First-principles data

We ran SevenNet-l3i5 (machine-learned potential) on hcp Cu (P63/mmc) (+0.75% biaxial strain in the (10-10) plane) and found that its volume is 11.9 Å³ per atom. Experimentally, unstrained Cu (Fm-3m) has a volume of 11.83 Å³/atom (diffraction).